First-principles data

| Compound | Symmetry | System | lab value | Method | Remark | Result |
|---|---|---|---|---|---|---|
| ZrTaC$_2$ | R-3m, No. 166 | (11-20) surface plane, 9.6 Å thin film | - | GGA-PBEsol | - | work function φ 3.67 eV |
| ordered Hf$_{0.5}$Zr$_{0.5}$W$_2$ | F-43m, No. 216 | Ti$_\text{Hf}$, 1 out of 4 | - | GGA-PBE | - | a-axis length 7.617 Å; average bond length at the dopant site (16 nearest neighbors) 3.183 Å; lattice volume change on a per-atom basis -0.664 % |
| 3C-SiC | F-43m, No. 216 | - | volume = 10.35 Å³/atom (diffraction) | MACE-MPA-0+D3(BJ) (machine-learned potential) | - | V/N 10.3 Å³/atom |
| Al2S3 | R-3c | - | Al2S3 (P61): formation enthalpy = -724 kJ/mol (single crystal, 298 K) | PW91 | doubtful: it includes the strain energy of another functional's geometry | formation enthalpy -1.07 eV per atom |